Computed values

We ran DFT-r2SCAN on La4Mg7Ge6 (C2/m) and found that its total magnetic moment per atom is 0.06 μ_B/atom.

When RhCuGa2 (Cmme) is calculated with r²SCAN+rVV10, the bulk elastic modulus is 175 GPa.

We ran r²SCAN+rVV10 on a (311) slab of Cs3Ga7Ge6As4 (F-43m) and found that its γ_surf is 0.76 J m⁻².

We ran DFT-HSE06 on LiAgBeSiS4 (I-4) and found that its calculated band gap is 3.80 eV.

We ran DFT-r2SCAN on CaIrO3 (C2/m) (remark: the magnetic order is undecided) and found that its total magnetic moment per atom is 0.00 μ_B/atom. When CaIrO3 (Cmcm) is measured, the saturation moment per atom is 0.008 μB (polycrystal, 5 K, SQUID magnetometry).

When NiPd2Pt2 (P4/mmm) is calculated with DFT-r2SCAN, the largest local moment is 1.06 Bohr magnetons, the J_s is 0.41 T, the absolute spin polarisation at the Fermi level is 60 % and the min(E_non-FM) − E_FM is 44 meV per magnetic atom.

When BiSc2SbO8 (Cm) is calculated with r²SCAN+rVV10, the density is 6.17 g/cm3, the energy relative to the most stable decomposition products is 43 meV atom⁻¹ and the cohesive energy of the solid is 5.44 eV/atom.

When CaY2ZnAl2Hf2O12 (I-42d) is calculated with HSEsol, the total magnetic moment per atom is 0.00 μ_B/atom.

When Cs6SnO (R3m) is calculated with r²SCAN+rVV10 (remark: the magnetic order is undecided), the total magnetic moment per atom is 0.25 μ_B/atom.

When PbThO3 (P4/nmm) is calculated with DFT-HSE06, the calculated direct band gap is 3.43 eV, the bandgap calculated with spin–orbit coupling (SOC) is 3.09 eV, the density is 9.17 g/cm3 and the energy relative to the most stable decomposition products is 22 meV atom⁻¹.

When Lu2NiGe6 (C2/m) is calculated with DFT-r2SCAN, the total magnetic moment per atom is 0.00 μ_B/atom.

We ran DFT-r2SCAN on Ni33O32 (P-42m) and found that its atomic volume is 9.2 A^3/atom.

When LiInO2 (I41/amd) is calculated with DFT-HSE06, the total magnetic moment per atom is 0.00 μ_B/atom.

When KSc9Mg9B30 (P31m) is calculated with DFT (LDA), the E_form is -0.53 eV/atom.

When BaSrScGaSnO3 (P4/nmm) is calculated with DFT-PBEsol, the E_form is -2.31 eV/atom.

We ran DFT-r2SCAN on NaTeOF5 (P1) and found that its shear elastic modulus is 9 GPa and its elastic modulus (E) is 22 GPa.

We ran r²SCAN+rVV10 on Mg2HgZn2S5 (C2) and found that its atomic volume is 21.6 A^3/atom.

We ran DFT-r2SCAN on RaO2 (I4/mmm) and found that its largest {hkl} Wulff area fraction is 61 % and its flatness of the equilibrium crystal shape is 1.3.

We ran DFT-r2SCAN on neutral V_In in Ba5In3HfNb3O18 (C2/m) and found that its change in total cell magnetization due to one vacancy is 1 Bohr magnetons.

We ran DFT-r2SCAN on TlO2 (I4/mmm) and found that its E_form is -0.22 eV/atom.

We ran DFT-r2SCAN on Y6Mg6N4Se7Br2F2 (C2/m) and found that its atomic volume is 19.6 A^3/atom.

We ran DFT-r2SCAN on La12ThAl3N6 (P4/mmm) and found that its E_form is -1.03 eV/atom.

When BaNd4Os5Si15 (I4) is calculated with DFT-r2SCAN (remark: 4f levels left out), the calculated band gap is 0.00 eV.

We ran DFT-r2SCAN on EuAu2In4 (Pnma) and found that its bulk elastic modulus is 69 GPa.